Pd₂SeS₃ (P3̄m1)
functional: r2SCAN+D3(BJ)
computed band gap Eg: 0.00 eV

BeCu₂Cl₄ (I4̄2m), at p = 4 GPa
functional: DFT (r2SCAN)
computed band gap Eg: 2.84 eV

scheelite-type YVO₄
functional: hybrid DFT (HSE06)
computed band gap Eg: 4.53 eV
experimental value: YVO4 (I41/amd): band gap = 3.78 eV (optical absorption)

LaAgTe (P4/nmm), +1.5% uniaxial strain along [100]
functional: HISS
computed band gap Eg: 0.00 eV

Ti₃Mo₅ (Fmmm)
functional: HSEsol
computed band gap Eg: 0.00 eV

CaMgAl (P6̄2m)
functional: HSEsol
computed band gap Eg: 0.00 eV

Pb₂CdSeSTe (Cm)
functional: DFT (r2SCAN)
computed band gap Eg: 0.61 eV

Rh3Pt3Au2Zn4 (I4/mmm)
functional: hybrid DFT (HSE06)
computed band gap Eg: 0.00 eV

BaSrTiS₄ (P2₁/m)
functional: mBJ
computed band gap Eg: 2.75 eV

TiSi₄C₅ (I4̄)
functional: hybrid DFT (HSE06)
computed band gap Eg: 2.74 eV

Pt2CuAl4 (P4/mmm)
functional: hybrid DFT (HSE06)
computed band gap Eg: 0.00 eV

LiZnN (F-43m), +0.5% uniaxial strain along [111]
functional: HSE06@PBE
computed band gap Eg: 1.90 eV
experimental value: unstrained LiZnN (F-43m): band gap = 1.91 eV (at an unstated temperature)